First-principles data

Calculations on Au₄Pd₁₉Ti₃Mg₂ (C2/m) with r2SCAN meta-GGA yield a shear modulus G of 61 GPa and an E-modulus of 164 GPa. Calculations on Ta₆InSi₆N₁₅ (P6̄2m) with r2SCAN meta-GGA yield a V/N of 12.1 Å^3/atom. With HSE06 hybrid DFT, we obtain for LuAuO2 (P63/mmc) an electron complexity factor (HSE06) of 3.4, an effective mass m* of electrons along the axis of smallest mass from the HSE06 hybrid functional of 0.36 m₀, a m_e* (HSE06, heaviest direction) of 0.93 m₀, a min[E_CB2(k) − E_CB1(k)] for k near the CBM (HSE06) of 0.30 eV, an assured electron complexity factor (HSE06) of 3.4 and an assured DOS mass m_d* for electrons from HSE06 of 1.04 m₀. With DFT (PBEsol), we obtain for the (201) surface of Ti2Al3 (C2/m) an E_surf of 1.67 J m⁻². With HSE06 hybrid DFT, we obtain for germanium arsenide (GeAs) (P6₃/m) a theoretical bandgap energy of 1.94 eV. In experiments on GeAs (monoclinic layered, C2/m), the band gap is 0.8 eV (single crystal, 77 K, scanning tunnelling spectroscopy). With r²SCAN+U, we obtain for Ti₃NiCu₂O₈ (P4₃32) a heat of formation of -2.36 eV/atom. With r²SCAN+rVV10, we obtain for Cs4GeTe4 (P-43n) a V/N of 48.3 Å^3/atom. With the study of doping limits (r²SCAN+rVV10, against HSE06's band edges), we obtain for Ga₇Se₁₀ (R32) a CBM energy minus n-type Fermi-level pinning energy of 0.52 eV. Calculations on GaSbO4 (P21/c) with HSE06 hybrid DFT yield a theoretical direct band gap of 3.16 eV and a theoretical electronic band gap E_g with SOC included of 3.16 eV. With r²SCAN+rVV10, we obtain for Be2GeSiP4 (I-42m) a calculated density of 2.97 g/cm³ and a cohesive energy (E_coh) of 4.25 eV/atom. Calculations on YAg8Mn7F48 (P1) with r²SCAN+U yield a heat of formation of -2.15 eV/atom. Calculations on the (001) face of PtIrCsSiAs (Imm2) with DFT (PBEsol) yield an E_surf of 0.32 J m⁻². Calculations on Cu3ZnTi24Se48I (Pm) with r²SCAN+rVV10 yield an energy per unit area required to peel a layer from the bulk of 9.2 meV/Å². With r2SCAN meta-GGA, we obtain for Cs2Rb2BaSrTh2O8 (C2/m) a shear modulus G of 34 GPa and an E-modulus of 86 GPa. With r2SCAN meta-GGA, we obtain for Ba24Zr3RuO31S (Pmm2) a shear modulus G of 35 GPa and an E-modulus of 91 GPa. Calculations on Cd₂HgTe₂Se (Cmc2₁) with r²SCAN+rVV10 yield a V/N of 32.6 Å^3/atom. Calculations on the (11-20) surface of ZnBeTe2 (R3m) with r2SCAN meta-GGA yield an ionization potential of 5.42 eV. With r²SCAN+rVV10, we obtain for Ga₂ZnGeAs₄ (P4̄2c) a net magnetic moment μ of 0.00 μB/atom. Calculations on Cd₂Nd₂Ba₂H (I4̄) with r²SCAN+rVV10 yield a heat of formation of -0.33 eV/atom. Calculations on CsTaMoSe2S2 (Pmm2) with r²SCAN+rVV10 yield a heat of formation of -1.18 eV/atom. With HSE06 hybrid DFT, we obtain for V₃CuSr₅O₁₃ (P6₃/m) a theoretical direct band gap of 3.77 eV and a theoretical electronic band gap E_g with SOC included of 3.70 eV. With r²SCAN+rVV10, we obtain for Mn₈Mg₄Ba₅K₂As₁₂ (I4/mmm) a heat of formation of -0.97 eV/atom. Calculations on the (100) face of Ag₄₇TlS₂₄ (Amm2) with r2SCAN meta-GGA yield an E_surf of 0.34 J m⁻². With r2SCAN meta-GGA, we obtain for Y₂Po₃ (R3̄m) (elements: metals) (remark: another defect is cheaper) a formation energy E_f of the most favorable swap defect between two different elements of 6.17 eV. With r2SCAN meta-GGA, we obtain for the (010) face of CrB-type NiHf (spin polarisation off) an E_surf of 1.81 J m⁻². With r2SCAN meta-GGA, we obtain for Gd8Bi2O15 (P-3m1) a K_0 of 140 GPa. Calculations on SnInAu₂Sc₂ (P4̄m2) with r2SCAN meta-GGA yield a K_0 of 96 GPa. With r2SCAN meta-GGA, we obtain for AgS2O7 (C2/c) (remark: the magnetic order is undecided) a net magnetic moment μ of 0.10 μB/atom. With r²SCAN+rVV10, against HSE06's band edges, we obtain for a H interstitial defect (Hᵢ) in AlInSiTe₄ (I222) a donor ionization energy of 0.81 eV, an acceptor energy level E_A measured from the top of the valence band of 1.02 eV, a deepest defect level measured from the nearest band edge of 0.78 eV and an E_f(H_i⁺, E_F = E_VBM) of 0.85 eV. Calculations on TaRuO₄ (Cmmm) with r2SCAN meta-GGA yield a heat of formation of -2.15 eV/atom. Calculations on the (001) face of trinickel boride (Ni₃B) (Pnma) (spin polarisation off) with r2SCAN meta-GGA yield an E_surf of 2.54 J m⁻². Calculations on TiNi3-type ThPd3 (P63/mmc) with r2SCAN meta-GGA yield a net magnetic moment μ of 0.00 μB/atom.